{"compound": "CsNaPb2Br6", "space_group": "P4/mmm", "method": "DFT (PBE)", "hole conductivity effective mass (directional harmonic mean) [m_0]": 0.147}
{"compound": "SnSiGe2O8", "space_group": "P-1", "method": "DFT (PBEsol)", "calculated E_g [eV]": 1.40}
{"compound": "Pb2Cd3S4Se", "space_group": "Imm2", "system": "+0.75% biaxial strain parallel to (001)", "method": "PET-MAD-S 1.6+D3(BJ) (machine-learned potential)", "cell volume per atom [Å³ per atom]": 29.4}
{"compound": "AlB7N8", "space_group": "Fmm2", "method": "r²SCAN+D3(BJ)", "remark": "doubtful", "m_e* [m_0]": 0.96}
{"compound": "β-quartz silica", "system": "-0.8% biaxial strain parallel to (0001)", "method": "r2SCAN meta-GGA", "m_e* [m_0]": 0.52, "measured": "SiO2 (amorphous): electron mass = 0.5 m_e (film, tunnelling effective mass, thermally grown thin oxide, Fowler-Nordheim tunnelling)"}
{"compound": "Mn2FePtNi4", "space_group": "Pmm2", "system": "-3% biaxial strain parallel to (010)", "method": "MACE-MPA-0 (machine-learned potential)", "cell volume per atom [Å³ per atom]": 11.9}
{"compound": "CdZnGa4O8", "space_group": "F-43m", "system": "on the lattice of CdZnIn4O8", "method": "DFT (PBE)", "calculated minimum direct energy gap [eV]": 1.054}
{"compound": "MnFe7B4", "space_group": "Cmm2", "system": "under biaxial strain of +2.4% in the (001) plane, other dimensions fixed", "method": "DFT (PBEsol)", "mean nearest-neighbour distance [Å]": 2.146, "shortest center-to-vertex distance in the Mn coordination polyhedron [Å]": 2.179, "longest Mn bond length in the first coordination shell [Å]": 2.702}
{"compound": "cubic calcium stannate", "method": "DFT (PBE)", "cell volume per atom [Å³ per atom]": 13.4, "measured": "volume = 12.28 Å³/atom (diffraction)"}
{"compound": "ordered CuIn0.5Al0.5O2", "space_group": "P2/m", "method": "DFT-LDA", "hole conductivity effective mass (directional harmonic mean) [m_0]": 1.085}
{"compound": "orthorhombic dicobalt silicide", "method": "DFT-LDA", "mean density of states in a window of roughly ±0.4 eV centred on E_F [states/eV per atom]": 1.009, "DOS spin polarization near E_F [%]": -1.93, "highest spin moment of any atom [μB]": 0.102}
{"compound": "CuAlW2O8", "space_group": "P2", "method": "DFT (PBE)", "cell volume per atom [Å³ per atom]": 10.7}
{"compound": "ScLaBiAlO6", "space_group": "R3", "method": "DFT (PBE)", "formation energy from the elements [eV atom⁻¹]": -2.59}
{"compound": "Ti2NbW3Al10", "space_group": "P4mm", "system": "-1.5% biaxial strain parallel to (110)", "method": "MS2", "mean density of states in a window of roughly ±0.4 eV centred on E_F [states/eV per atom]": 0.469}
{"compound": "cubic Laves phase MgZn2", "system": "Fd-3m symmetry before optimization", "method": "r2SCAN meta-GGA", "volumetric mass density [g/cm³]": 5.359, "mean nearest-neighbour distance [Å]": 2.718, "a [Å]": 7.271, "shortest interatomic distance involving Zn [Å]": 2.571, "measured": "MgZn2 (η', distorted Ni2In (B8_2) type, P21/m): density = 4.34 g/cm³ (density from lattice constants, precipitate in Al-Zn-Mg alloy, electron diffraction)"}
{"compound": "Al5N2P2As", "space_group": "I-4m2", "method": "DFT (PBEsol)", "volumetric mass density [g/cm³]": 3.090, "mean nearest-neighbour distance [Å]": 2.133, "a [Å]": 3.601, "c [Å]": 24.85, "mean first-shell distance ⟨R⟩ for the Al site [Å]": 2.158}
{"compound": "LuScO2Br2", "space_group": "P4mm", "system": "-3.6% biaxial strain parallel to (001)", "method": "DFT (PBEsol)", "calculated E_g [eV]": 3.59}
{"compound": "Mg3STe2", "space_group": "P3m1", "method": "LDA+SOC", "hole conductivity effective mass (directional harmonic mean) [m_0]": 0.360}
{"compound": "rutile germanium dioxide", "method": "rigid-ion Morse (force field)", "cell volume per atom [Å³ per atom]": 9.4, "measured": "volume = 9.26 Å³/atom (diffraction)"}
{"compound": "K3Cl2I", "space_group": "P-6m2", "method": "DFT (PBE)", "calculated E_g [eV]": 3.56}
{"compound": "CsICl2 (cesium dichloroiodide)", "space_group": "R-3m", "system": "strained +1.5% in shear between [0001] and [1-100]", "method": "DFT (PBEsol)", "energy relative to the unstrained structure [meV/atom]": 0.158, "τ_shear [GPa]": 0.093}
{"compound": "HfTaSi4", "space_group": "F222", "method": "DFT (PBE)", "mean density of states in a window of roughly ±0.2 eV centred on E_F [states/eV per atom]": 0.230}
{"compound": "Ba3HfTi2O9", "space_group": "P4/mmm", "system": "+6.75% shear strain between [100] and [001]", "method": "DFT (PBEsol)", "calculated E_g [eV]": 1.63}
{"compound": "HfPtSe4", "space_group": "P2/m", "method": "r²SCAN+rVV10", "remark": "doubtful: the gap is so narrow that the bands may be inverted", "m_e* [m_0]": 0.34}